Calculated properties

Na4ZnO3 (No. 12) by r2SCAN -> net magnetization 0.00 μB per atom
Nd2P2SeS (P-1) by HSE06 (remark: 4f levels left out) -> computed lowest direct bandgap 1.27 eV
LaRhGe (No. 14) by r2SCAN -> theoretical density 7.96 g/cm^3, cohesive energy 5.40 eV atom⁻¹, DOS at EF 0.273 per eV per atom
Am2O2(CN2) (No. 164) by r2SCAN -> largest atom-resolved magnetic moment 5.39 Bohr magnetons, magnetization 0.00 T, energy of the lowest non-ferromagnetic order relative to the ferromagnetic state -10 meV per magnetic atom
ScInF6 (No. 13) by r2SCAN -> mean atomic volume 15.2 A^3/atom
ordered Mg0.5Zn2.5N2 (No. 59) by r2SCAN -> computed bandgap energy 0.00 eV
MgCoAlO4 (No. 74) by r2SCAN -> net magnetization 0.00 μB per atom
HfCo2Ge2 (I4/mmm) by r2SCAN -> mean atomic volume 14.2 A^3/atom
alpha-HfNI by r2SCAN+D4 -> net magnetization 0.00 μB per atom
rosiaite-type SrSb2O6 by HSE06 -> computed bandgap energy 4.88 eV [lab value: band gap 5.0 eV (powder, optical)]
YCCl (No. 12) by r2SCAN+rVV10 -> mean atomic volume 19.7 A^3/atom
TlPbPO4 (No. 62) by r2SCAN -> electron density-of-states effective mass 2.45 mₑ, electron effective mass in the lightest direction 0.77 mₑ, heaviest principal electron mass 1.76 mₑ, interband spacing to the next-higher band at the electron band edge 0.05 eV, hole DOS mass 7.04 mₑ, mh* along the lightest direction 1.31 mₑ
Bi2NF3 (No. 115) by HSE06 -> computed bandgap energy 2.61 eV
PbPdO2 (No. 74) by r2SCAN+rVV10 -> formation energy per atom -0.97 eV atom⁻¹
PrYMg4 (P4/nmm) by r2SCAN (remark: 4f moments left out) -> largest atom-resolved magnetic moment 0.09 Bohr magnetons, magnetization 0.01 T, magnitude of the spin polarization at the Fermi level 0.0 %
BaMgF4 (No. 36) by r2SCAN -> mean atomic volume 14.5 A^3/atom [lab value: volume 14.43 Å³/atom (10 K, diffraction)]